Computed values

| formula | space group | case | method | remark | result | experimental value |
|---|---|---|---|---|---|---|
| B1 Gd1 S3 | Pna2_1, orthorhombic | - | PBE+U | - | largest spin moment on one atom 6.870 μB | - |
| Pb1 Se2 Te2 Zn3 | Pm, monoclinic | - | PBE | - | density 5.787 g/cm³; mean distance to the nearest neighbour 2.599 Å; lattice constant a 7.275 Å; lattice constant b 4.303 Å; lattice constant c 14.99 Å; β of the conventional cell 93.25 ° | - |
| Nb1 Ru2 Ti1 | P4/mmm, tetragonal | - | PBEsol | - | lattice constant a 4.375 Å; lattice constant c 3.097 Å; density 9.608 g/cm³; mean distance to the nearest neighbour 2.680 Å; shortest distance from Ti to its first shell of neighbours 2.680 Å; longest distance from Ti to its first shell of neighbours 2.680 Å | - |
| Cu1 Si2 Zr1 | P4/nmm, tetragonal | -3% biaxial strain parallel to (001) | PBE | - | density of states within about 0.2 eV of the Fermi level 0.368 states/eV per atom; energy relative to the unstrained cell 21.07 meV/atom; mean in-plane stress, positive in tension -7.427 GPa | - |
| C15 ZrMo2 | Fd-3m, cubic | -1.6% uniaxial deformation along [110] | r²SCAN | - | volume 18 Å³ per atom | unstrained ZrMo2 (Fd-3m): volume = 18.20 Å³/atom (diffraction) |
| Ca2SnPBr3 | P4/mmm | +0.75% uniaxial strain along [100] | SevenNet-l3i5 (machine-learned potential) | - | energy relative to the unstrained cell 0.340 meV/atom; uniaxial stress, positive in tension 0.485 GPa | - |
| Pt3 Se8 V1 | P2/m, monoclinic | - | LDA | - | density of states within about 0.4 eV of the Fermi level 0.427 states/eV per atom; spin polarisation near the Fermi level 47.82 %; largest spin moment on one atom 1.344 μB | - |
| monoclinic NaN3 | - | at a pressure of 3 GPa | HSE06@PBE | - | calculated band gap 5.5 eV | - |
| Cs3MnF6 | P-1 | - | r²SCAN | - | net moment 0.4 μB per atom | - |
| orthorhombic ZnSiN2 | Pna2_1, orthorhombic | - | PBE | - | mean electron mass 0.37 electron masses | - |
| Cu5 Pd1 Sn2 | Pm, monoclinic | - | AM05 | - | density of states within about 0.2 eV of the Fermi level 0.308 states/eV per atom | - |
| Mg1 O6 Zn5 | Cm, monoclinic | -1.6% biaxial strain parallel to (001) | PBE | - | calculated smallest direct gap 1.066 eV | - |
| Ge1 O4 Ti1 | Cmmm, orthorhombic | - | PBE | - | shear modulus (Hill average) 116.5 GPa; Young's modulus (Hill average) 293.4 GPa; Poisson's ratio (Hill average) 0.260; longitudinal speed of sound in a polycrystal 8.488 km/s; transverse speed of sound in a polycrystal 4.836 km/s | - |
| Cu2 S4 Sn1 Zn1 | I-4, tetragonal | -0.75% uniaxial deformation along [001] | PBEsol | - | energy relative to the unstrained cell 0.191 meV/atom; uniaxial stress, positive in tension -0.387 GPa | - |
| Ge4SSe2Te | Pm | - | rev-vdW-DF2 | - | hole mass (harmonic mean over directions) 0.538 m_e | - |
| Ag1 Al2 Co8 Nb1 | P3m1, trigonal | - | PET-OMat-S (machine-learned potential) | - | volume 12 Å³ per atom | - |
| B1 Co1 Ni1 | Ima2, orthorhombic | +1.6% biaxial strain parallel to (001) | PBEsol | - | density of states within about 0.2 eV of the Fermi level 1.040 states/eV per atom; spin polarisation near the Fermi level -32.27 %; largest spin moment on one atom 0.332 μB; energy relative to the unstrained cell 5.742 meV/atom; mean in-plane stress, positive in tension 6.641 GPa | - |
| bcc Fe | Im-3m | - | PBEsol | - | density 8.452 g/cm³; mean distance to the nearest neighbour 2.425 Å; lattice constant a 2.800 Å; mean distance from the Fe site to its 8 nearest neighbours 2.425 Å | density = 7870 kg/m³ (at STP), a = 2.87 Å (approximate) |
| ordered W0.5Mo0.5STe | Cm, monoclinic | -0.75% biaxial strain parallel to (100) | LDA | doubtful | mean electron mass 0.56 electron masses | - |
| Sc3RuIr2P3 | Amm2 | - | PET-OMAD-S (machine-learned potential) | - | volume 15 Å³ per atom | - |
| ordered CsBr0.5I0.5 | P4/mmm, tetragonal | - | PBE | - | static permittivity 10 | - |
| RuNiGe2 | P4/mmm | +3% biaxial strain in the (001) plane | WC | - | lowest optical phonon at the zone centre (negative if imaginary) 53.90 cm⁻¹ | - |
| Al1 Ru1 Ti2 | P4/mmm, tetragonal | - | PBE | - | density of states within about 0.2 eV of the Fermi level 1.023 states/eV per atom; mean Fermi velocity 2.145 10⁵ m/s; Drude plasma energy (mean over directions) 3.539 eV; Drude plasma energy (in the basal plane) 3.793 eV; Drude plasma energy (along c) 2.967 eV; resistivity times mean free path, ρλ (mean over directions) 11.08 10⁻¹⁶ Ω m² | - |
| Mo3 N2 Ti1 | Imm2, orthorhombic | - | r²SCAN | - | volume 12 Å³ per atom | - |